DFT results

HSE06@PBE predicts that Zn5S4Se (Imm2) has a theoretical electronic band gap of 2.93 eV. When Ti2O3 (R-3c) is measured, the formation enthalpy is -1520.9 kJ/mol (β, 298 K). SevenNet-l3i5 (machine-learned potential) predicts that corundum-type Ti2O3 has an enthalpy of formation of -2.91 eV per atom. GGA-PBE predicts that cubic IrRhZnGe(110) surface (F-43m) (film thickness 4.3 Å) has a DOS near EF (about ±0.2 eV) of 0.674 states/eV per atom. r²SCAN gives Sn substituting for In (site 2 of 2) in InAl2P3 (Cm) (1 in 6) (remark: doubtful: it includes the strain energy of another functional's geometry) an energy of substitution of 1.53 eV. WC gives In substituting for Mo in Nb2MoCN2 (P-6m2) (1 in 4) a DOS near EF (about ±0.4 eV) of 0.379 states/eV per atom. GGA-PBEsol gives a substitutional iridium impurity at the cobalt site (14-fold site) in tetragonal Ru2Co3Si5 (P4/mmm) (1/12 substitution) a DOS near EF (about ±0.4 eV) of 0.530 states/eV per atom. PBEsol+D3 predicts that a substitutional oxygen impurity at the nitrogen site in orthorhombic Al2GaBNP3 (Amm2) (1/4 substitution) (remark: doubtful) has a M_tot per cell of 0.088 μB and a highest spin magnetic moment among all atomic sites of 0.010 μB. PBE+D3(BJ) predicts that orthorhombic MgCdZn2O4 (Amm2) has a V/N of 13.6 Å^3/atom. PET-OMat-S (machine-learned potential) predicts that a neutral Al-on-Ag antisite in AlAg3 (Pm-3m) (32-atom cell, Al-rich) has a formation energy of -0.09 eV. GGA-PBEsol predicts that hexagonal NiCo2SiGe(11-20) surface (P-6m2) (film thickness 7.6 Å) (remark: doubtful: it includes the strain energy of another functional's geometry) has a surface energy σ of 1.94 J m-2. r2SCAN+rVV10 predicts that a neutral hydrogen interstitial defect in hexagonal FeNbS4 (P-6m2) (24-atom host supercell, chemical potentials taken from the elemental phases) (remark: doubtful) has a formation energy of 1.32 eV. GGA-PBEsol gives tetragonal B2PSb (P-4m2) a unit cell dimension a of 3.429 Å, a unit cell dimension c of 4.912 Å, a volumetric mass density of 5.011 g/cm³, a ⟨dNN⟩ of 2.064 Å and a mean bond length at the P site for 4-fold coordination of 2.015 Å. GGA-PBEsol predicts that monoclinic Te2GeO6(010) surface (P21/c) (film thickness 6.9 Å) has an electron affinity of 4.03 eV. AM05 gives rhombohedral Al4PAs2Sb(11-20) surface (R3m) (film thickness 4.1 Å) (remark: doubtful: it includes the strain energy of another functional's geometry) a surface energy σ of 0.58 J m-2. PBE0 gives a neutral As vacancy in AlAs (Pa-3) (32-atom cell) a theoretical HOMO-LUMO gap of 0.000 eV and a highest spin magnetic moment among all atomic sites of 0.056 μB. GGA-PBE gives orthorhombic HfZrO4(100) surface (Pmmn) (film thickness 5.4 Å) a surface energy σ of 1.65 J m-2. PBE0@PBE predicts that a (10-10)-oriented surface of hexagonal diamond (C) (film thickness: 8.7 Å, termination: H) has an ionization energy of 4.02 eV. revPBE predicts that trigonal Zn4S3Se(11-20) surface (P3m1) (film thickness 3.8 Å) (remark: doubtful: it includes the strain energy of another functional's geometry) has a surface energy σ of 0.27 J m-2. Experimentally, Bi2O2Se (I4/mmm) has an ionisation energy of 5.1 eV (n-type, valence band level). r²SCAN predicts that tetragonal Bi2O2Se(100) surface (I4/mmm) (film thickness 7.7 Å) has an ionization energy of 5.01 eV. GGA-PBEsol predicts that trigonal BeZn5O6 (P31m) has a theoretical largest spacing between adjacent energy levels near the Fermi level of 1.161 eV and a theoretical HOMO-LUMO gap of 1.161 eV. GGA-PBEsol predicts that a (111) slab of Ni3Fe (approx. thickness 8 Å, Co instead of the outermost Ni) has a ⟨dNN⟩ of 2.425 Å, a geometric thickness (center to center of the outermost atoms) of 5.990 Å and a nearest-neighbour distance from a substitution site to the rest of the slab of 2.413 Å. As measured, bulk PbS (galena, Fm-3m) has a band gap of 0.4 eV. WC predicts that the (001) surface of galena (PbS) (Fm-3m) (9.0 Å film) has a theoretical electronic band gap of 0.98 eV. LAK predicts that a neutral Si vacancy (site 2 of 2) in GeSi2N4 (Cc) (28-atom cell) has a theoretical largest spacing between adjacent energy levels near the Fermi level of 2.595 eV and a theoretical HOMO-LUMO gap of 0.740 eV. revPBE gives a substitutional aluminum impurity at the tin site (next to 4 Sn) in trigonal Sn2SiGe3 (P3m1) (1/12 substitution) (remark: doubtful: it includes the strain energy of another functional's geometry) an energy of substitution of -0.26 eV. PBE+U gives rhombohedral NaLiTaVO6 (R3) a direction-averaged hole mass mh (harmonic mean) of 2.728 m₀. In experiments on AlSb (F-43m), the band gap is 1.63 eV (300 K). LDA predicts that B3 AlSb has a theoretical largest spacing between adjacent energy levels near the Fermi level of 1.224 eV and a theoretical HOMO-LUMO gap of 1.224 eV. GGA-PBE gives hexagonal HfMoP(10-10) surface (P-62m) (film thickness 6.0 Å) an E_vac − EF of 4.00 eV. LDA predicts that rock-salt MgSe has a Hill-averaged Poisson ratio of 0.222, a longitudinal wave velocity of the polycrystalline aggregate of 5.508 km s⁻¹, an aggregate shear-wave velocity VS of 3.292 km s⁻¹ and an elastic Debye temperature θD of 402.3 K. LDA predicts that an atomically thin sheet of rhombohedral Sb2Te3 (R-3m) (1 ML) has an ionization energy of 4.98 eV. GGA-PBEsol gives a sheet of Al6TeSe3S2 a ⟨dNN⟩ of 2.413 Å, a geometric thickness (center to center of the outermost atoms) of 4.998 Å, a unit cell dimension a of 6.433 Å and a mean bond length at the Al site for 4-fold coordination of 2.475 Å. In the lab, CuSe2 (Pnnm) shows a volume of 20.40 Å³/atom (diffraction). GGA-PBEsol predicts that orthorhombic CuSe2 has a V/N of 18.9 Å^3/atom. HSEsol gives orthorhombic HgSO4(100) surface (Pmn21) (film thickness 6.6 Å) a theoretical min. direct gap of 3.802 eV.